Computed values

We ran r²SCAN on ReKF6 (Fm-3m) and found that its spin polarization near EF is 100 % and its max. atomic spin moment ms is 1.687 μB.
When Ta2Li2SeTe3 (P3m1) (P = 4 GPa) is calculated with r²SCAN50, the computed minimum direct energy gap is 3.283 eV.
We ran HSE on LaYSbBi (R3m) (uniaxial strain ∥ [11-20]: +2%, transverse dimensions constant) and found that its computed energy band gap is 0.0 eV.
When WAg2Br6 (R-3) (-0.75% (0001) biaxial strain) is calculated with r²SCAN+rVV10, the 589 nm reflectivity is 20.77 %, the real part of the complex refractive index at 589 nm is 2.422, the 589 nm extinction coefficient is 0.720, the real part of the complex refractive index at 193 nm is 2.275 and the 193 nm extinction coefficient is 0.818.
We ran r²SCAN on MgV2O4 (R3m) (remark: not the ground state) and found that its max. atomic spin moment ms is 1.911 μB. Experiment gives MgV2O4 (tetragonally distorted spinel, I-4m2) an ordered moment of 0.47 μB (for V, neutron diffraction).
When zirconium titanate (ZrTiO4) (Pmmm) (uniaxial strain ∥ [010]: +2.4%) is calculated with SevenNet-l3i5 (machine-learned potential), the mean atomic volume is 12 Å3/atom.
We ran r²SCAN on MnFePt3Ni3 (C2/m) and found that its E_form is -0.3 eV/atom.
We ran rev-vdW-DF2 on Se2Te (C2) and found that its mean atomic volume is 27 Å3/atom.
When Mo2WTiSi2Ge6 (Imm2) is calculated with GGA-PBEsol, the E_form is -0.3 eV/atom.
We ran GAM on PtMoNb2 (P4/mmm) and found that its E_form is -0.2 eV/atom.
When Pb2SrSe3 (Immm) is calculated with HSE, the computed energy band gap is 1.8 eV.
When Nb3TaB4 (Pm-3m) (uniaxial strain ∥ [110]: +1.6%) is calculated with SG4, the mean atomic volume is 12 Å3/atom.
When V2PtGe4 (R-3m) is calculated with MACE-MPA-0 (machine-learned potential), the G_VRH is 53.30 GPa, the modulus of elasticity (Hill average) is 139.4 GPa, the elastic constant C11 is 154.5 GPa, the elastic constant C12 is 87.60 GPa, the elastic constant C13 is 105.4 GPa and the elastic constant C33 is 205.4 GPa.
We ran PET-OMAD-S (machine-learned potential) on ScNa2H5 (P4/mmm) (remark: doubtful: the cell is unstable against strain in DFT) and found that its elastic constant C11 is 34.53 GPa, its elastic constant C12 is 1.52 GPa, its elastic constant C13 is 3.83 GPa, its elastic constant C33 is 83.15 GPa and its elastic constant C44 is -13.46 GPa.
We ran SevenNet-0 (machine-learned potential) on GaCsCl3 (Pm-3m) (starting from the Pm-3m structure) and found that its mean atomic volume is 28 Å3/atom.
We ran BEEF-vdW on Zn2BaP2 (P-3m1) and found that its E_form is -0.7 eV/atom.